Computed values

BaSrZr2O6 (Cmmm)
functional: r2SCAN
effective mass of electrons: 0.53 m_0

L12 lanthanum tristannide (#221)
functional: AM05
cell volume per atom: 27.0 Å^3/atom
experimental value: volume = 27.34 Å³/atom (diffraction)

wurtzite aluminum nitride (#186), uniaxial [11-20] strain of +1.5%
functional: PBE
strain energy per atom: 2.263 meV/atom
applied uniaxial stress (σ > 0 for tension): 4.542 GPa

Ge1 Pd1 Pt1 Si1 (#6), under an applied pressure of 2.5 GPa
functional: PET-OMat-S (machine-learned potential)
cell volume per atom: 15.7 Å^3/atom

Ti4Si3Ge (Pmmm), +2% biaxial strain in the (010) plane
functional: PBEsol
remark: doubtful
strain energy per atom: 7.085 meV/atom

Cd1 Ga4 O8 Zn1 (#216), under an applied pressure of 20 GPa
functional: HSE06@PBE
calculated smallest valence-to-conduction band gap at the same k-point: 4.205 eV

As1 B3 P1 Sb1 (#156)
functional: MACE-MPA-0 (machine-learned potential)
Voigt–Reuss–Hill shear modulus: 63.63 GPa
VRH Young's modulus: 166.5 GPa
second-order elastic constant C11: 230.3 GPa
second-order elastic constant C12: 97.55 GPa
second-order elastic constant C13: 92.75 GPa
second-order elastic constant C33: 281.7 GPa

Al1 As2 Ga2 P1 (#44)
functional: GFN1-xTB (tight binding)
bulk modulus: 59 GPa